r²SCAN gives corundum-type Mg4Nb2O9 an energy gain on self-trapping of an excess electron of 0.58 eV, an electron polaron level below the CBM of 1.71 eV and an E_CBM − E_level for an electron self-trapped on niobium of 1.71 eV.
r²SCAN+rVV10, against HSE06's band edges predicts that Ag on Cd's site in CdAlSiP3 (P21) has a silver acceptor ionization energy of 0.53 eV and a distance of the deepest charge transition level from the closer band edge of 0.53 eV.
r²SCAN predicts that the (0001) surface plane of CuSc6Hf2N9 (R-3m, No. 166) has an E_surf of 1.42 J m-2.
r²SCAN predicts that MgCrO4 (C2/m, No. 12) has a total magnetic moment per atom of 0.00 μ_B/atom.
the study of a molecule's splitting in DFT (r²SCAN, on a path from the gas that only a learned potential relaxed) gives the (211) surface plane of Re3As7 (Im-3m, No. 229) (remark: on (211)) a DFT-r2SCAN reaction barrier for H2 dissociation starting from the free molecule and clean surface of 0 eV.
r²SCAN predicts that BeGaAsTe (R3m, No. 160) has a modulus of rigidity of 44 GPa and a Young's modulus of 108 GPa.
r²SCAN gives Sc4ZrN5 (I4/mmm, No. 139) a density of 4.93 g/cm3, a signed distance to the hull of all other phases (positive above) of 8 meV/atom, an atomization energy per atom of 6.74 eV per atom and a total DOS at the Fermi energy of 0.13 per eV per atom.
r²SCAN predicts that La2AuSi2 (C2/m, No. 12) has a volume of 24.4 Å^3/atom.
HSEsol predicts that CdZnSe2 (P-4m2) has a theoretical energy gap of 1.74 eV. Measurements on CdZnSe2 (alloy, F-43m) find a band gap of 2.1 eV (experimental value quoted from Adachi's 2009 compilation).
r²SCAN predicts that the (221) surface of Ti2MnFe (Fm-3m) has an E_surf of 2.08 J m-2.
r²SCAN gives LiNiAu6 (Fm-3m) a compression modulus of 141 GPa.
r²SCAN predicts that Mn2Co2Ni2SnGe (R-3m, No. 166) has a total magnetic moment per atom of 1.32 μ_B/atom.
r²SCAN gives CoNiSi4 (R-3m, No. 166) a density of 5.04 g/cm3, a signed distance to the hull of all other phases (positive above) of -11 meV/atom, an atomization energy per atom of 5.09 eV per atom and a total DOS at the Fermi energy of 0.17 per eV per atom.
r²SCAN predicts that Sc3BiN (Cmcm, No. 63) (remark: the magnetic order is undecided) has a total magnetic moment per atom of 0.07 μ_B/atom.
r²SCAN gives Sr3Al10Si2 (C2/m, No. 12) a modulus of rigidity of 32 GPa and a Young's modulus of 83 GPa.
a learned potential, on slabs that it relaxed and DFT didn't predicts that DyGaO3 (Ia-3, No. 206) has an average surface energy of the equilibrium crystal shape from slabs relaxed with a machine-learned potential rather than DFT of 1.52 J m-2, a percentage area of the dominant form in the equilibrium habit, from slabs optimised with a machine-learned interatomic potential and not DFT of 34 %, a flatness of the Wulff polyhedron based on surface slabs relaxed only with a machine-learned force field of 1, an elongation of the equilibrium crystal shape from slabs relaxed with a machine-learned potential rather than DFT of 1 and a sphericity of the equilibrium crystal shape from slabs relaxed with a machine-learning potential rather than DFT of 0.96.